Calculated properties

Q: What does DFT-r2SCAN give for C14 Laves phase Zn2Mg(10-10) surface (slab thickness = 8.9 Å)?
A: The surface energy is 0.90 J/m².

Task: estimate the DFT-PBEsol result for a (110) film of GaP (about 12 Å thick, with As for the outermost P).
Answer: electron affinity 4.08 eV

Q: What does DFT-r2SCAN give for I replacing S (I_{S}) (next to 1 Pt and 2 Zr) in a sheet of PtZrS2Se2 (8.33% I doping) (remark: doubtful)?
A: The ionization energy is 5.77 eV.

Task: estimate the SevenNet-0+D3(BJ) (machine-learned potential) result for TiHfPbSrO6 (Pmmm) (remark: doubtful: the cell and its end members may not have kept one structure).
Answer: energy of mixing from Sr2HfTiO6 and Pb2HfTiO6 in the P4/mmm structure -2.961 meV/atom

Q: What does DFT-PBE give for Al3In3SbP2As3(10-10) surface (P31m) (slab thickness = 12.4 Å)?
A: The electron affinity is 3.81 eV.

Task: estimate the DFT-PBEsol result for ordered PdGe0.5Si0.5 (Cm) (remark: doubtful: it includes the strain energy of another functional's geometry).
Answer: formation energy -0.56 eV per atom

Q: What does DFT-PBEsol give for the (0001) surface of geikielite (TiMgO3) (R-3) (slab thickness = 4.6 Å)?
A: The ionization energy is 5.00 eV.

Task: estimate the HSE06@PBE result for a two-dimensional (2D) nanosheet of ZnSn3O4 (Pmm2) (N = 2 layers).
Answer: calculated band gap 1.71 eV

Q: What does DFT-PBE give for Li4H3O3Br (P21/m)?
A: The electron effective mass is 0.55 electron masses.

Task: estimate the revPBE result for Co2Fe(11-20) surface (P-3m1) (slab thickness = 6.2 Å) (remark: doubtful: it includes the strain energy of another functional's geometry).
Answer: surface energy 2.15 J/m²

Q: What does DFT-PBEsol give for ZrN(10-10) surface (P63/mmc) (slab thickness = 11.0 Å)?
A: The mean distance to the nearest neighbour is 2.238 Å, the distance between the film's outermost nuclei is 9.478 Å and the shortest distance between two atoms is 2.168 Å.

Task: estimate the PET-OMat-S (machine-learned potential) result for Fe2Co3Cu3 (P4mm).
Answer: bulk modulus 146 GPa

Task: estimate the PET-OMAD-S+D3(BJ) (machine-learned potential) result for cubic RbBH4(0 0 1) surface (F-43m) (slab thickness = 13.9 Å).
Answer: surface energy 0.23 J/m²

Measurements on TiO2 (P42/mnm) find a volume of 10.40 Å³/atom (diffraction).
Q: What does Buckingham (force field) give for TiO2(B) (C2/m)?
A: The volume is 11.9 Å³ per atom.

Q: What does SevenNet-l3i5 (machine-learned potential) give for AlGaIn2O6 (R3)?
A: The bulk modulus is 180 GPa.

Measurements on Ti2N (I41/amd) find a = 4.14, c = 8.805 Å (α, tetragonal). Measurements on Ti2N (P42/mnm) find a density of 4.91 g/cm³ (X-ray density).
Q: What does DFT-PBE give for δ′-Ti2N?
A: The lattice constant a is 4.148 Å, the lattice constant c is 8.874 Å, the density is 4.773 g/cm³, the mean distance to the nearest neighbour is 2.052 Å and the shortest distance between two atoms is 2.052 Å.

Q: What does rVV10 give for a two-dimensional (2D) nanosheet of Pd5CoI2 (I4/mmm) (N = 2 layers)?
A: The magnetic moment is 0.48 μB per atom.

Task: estimate the DFT-PBEsol result for ordered Mg0.25Hg0.75Te (I-42m).
Answer: density 6.897 g/cm³, mean distance to the nearest neighbour 2.801 Å, lattice constant a 6.491 Å, lattice constant c 12.99 Å and mean distance from Hg to its 4 nearest neighbours 2.818 Å

Task: estimate the DFT-PBE result for the (001) surface of Cu3Al2 (C2/m) (4.3 Å film).
Answer: density of states within about 0.2 eV of the Fermi level 0.452 states/eV per atom

Q: What does DFT-r2SCAN give for ordered Ga0.6Al0.4N (I-4m2)?
A: The lattice constant a is 3.150 Å and the lattice constant c is 22.20 Å.

Q: What does DFT-PBEsol give for Sc8AlYN10 (Cmmm)?
A: The energy of mixing from YSc4N5 and AlSc4N5 in the I4/mmm structure is 23.65 meV/atom.

Task: estimate the MACE-MPA-0 (machine-learned potential) result for LaSi2TaO8(1 0 0) surface (I-4m2) (slab thickness = 6.9 Å).
Answer: surface energy 0.48 J/m²

Task: estimate the DFT-PBEsol result for a neutral Al-site vacancy (V_{Al}) in AlGa2PAs2 (I-4m2) (periodic cell with 30 atoms).
Answer: mean outward shift of the defect site's first shell of neighbours -0.326 Å and largest shift of a host atom 0.338 Å

Task: estimate the vdW-DF-C09 result for ordered Ga0.6Al0.4As(11-20) surface (R3m) (slab thickness = 8.1 Å).
Answer: ionization energy 5.11 eV

Q: What does DFT-PBEsol give for In5P2AsSb2(11-20) surface (R3m) (slab thickness = 8.7 Å)?
A: The electron affinity is 3.98 eV.

Q: What does DFT-PBEsol give for the (100) surface of Si3GeSn2 (Imm2) (6.1 Å film, hydrogen-capped)?
A: The distance between the film's outermost nuclei other than H is 4.322 Å and the shortest distance between two atoms other than H is 2.341 Å.

Task: estimate the RPBE result for a neutral Nb antisite on the W site (Nb_{W}) in WNbO4 (Cmmm) (24-atom supercell, referenced to the pure elements) (remark: doubtful: it includes the strain energy of another functional's geometry).
Answer: formation energy -1.94 eV

Task: estimate the PBE+D3(BJ) result for a two-dimensional (2D) nanosheet of WNbS4 (Cm) (1 monolayer).
Answer: formation energy -0.94 eV per atom

Task: estimate the DFT (LDA) result for NbYO4(0 0 1) surface (P2/c) (slab thickness = 10.6 Å).
Answer: electron affinity 3.97 eV

Q: What does SevenNet-0+D3(BJ) (machine-learned potential) give for wurtzite BP(10-10) surface (P63mc) (slab thickness = 11.1 Å)?
A: The surface energy is 1.57 J/m².

Task: estimate the DFT-PBEsol result for Li2F (P-3m1).
Answer: density of states within about 0.2 eV of the Fermi level 0.135 states/eV per atom

Q: What does DFT-PBE give for NbTaLiNaO6 (R3)?
A: The energy of mixing from NaLiNb2O6 and NaLiTa2O6 in the R3 structure is -0.038 meV/atom.